Formula	Space group	Functional	non-SOC r2SCAN band gap [eV]	lab value
triclinic Mg₂Nb₂O₇	P1̄, triclinic	r²SCAN	3.92	-
monoclinic C₁₃H₁₆O₃	P2₁, monoclinic	r²SCAN	3.67	-
triclinic Na₄O₅Se	P1̄, triclinic	r²SCAN	2.11	-
tetragonal H₇Mg₂Rb₃	I4/mmm, tetragonal	r²SCAN	3.85	-
RaPbSn	P3m1	r²SCAN	0.14	-
C6H7N3O2	P21/c	r²SCAN	2.07	-
RbCeAgSe3	Cmcm	r²SCAN	0.88	-
triclinic C₁₀H₁₃N₂O₇Re	P1̄, triclinic	r²SCAN	3.93	-
tetragonal AgAsFLa	P4/nmm, tetragonal	r²SCAN	0.28	-
tetragonal F₄HgSr	P4/mmm, tetragonal	r²SCAN	2.95	-
monoclinic InO₆SbSr₂	C2/m, monoclinic	r²SCAN	2.57	InO6SbSr2 (P21/c): optical gap 4.0 eV (roughly, leaving aside a weak absorption at lower energies, at room temperature, by diffuse reflectance, on a powder)
rhombohedral PbPoSeSn	R3m, rhombohedral	r²SCAN	0.20	-
CdAu2Br4	I-42m	r²SCAN	0.86	-
triclinic Ba₂S₆Se	P1̄, triclinic	r²SCAN	1.30	-
orthorhombic Ag₅Cl₂PS₄	Amm2, orthorhombic	r²SCAN	1.83	band gap 2.71 eV (powder, UV-vis-NIR diffuse reflectance)
Rb3AlAs2	Ibam	r²SCAN	0.75	-
γ-trigermanium tetranitride	-	r²SCAN	2.68	-
orthorhombic As₂O₉Zr₂	Cmce, orthorhombic	r²SCAN	4.99	-
cubic AcCs₂I₆Na	Fm3̄m, cubic	r²SCAN	4.19	-
monoclinic Br₄In₂RbTl	P2/m, monoclinic	r²SCAN	2.14	-
orthorhombic CuO₃Y	Pbcm, orthorhombic	r²SCAN	1.33	-
monoclinic CsH₃Zn	P2₁/c, monoclinic	r²SCAN	3.97	-
triclinic B₉Cs₄S₉	P1̄, triclinic	r²SCAN	3.46	-
orthorhombic InP₅	Pmc2₁, orthorhombic	r²SCAN	0.66	-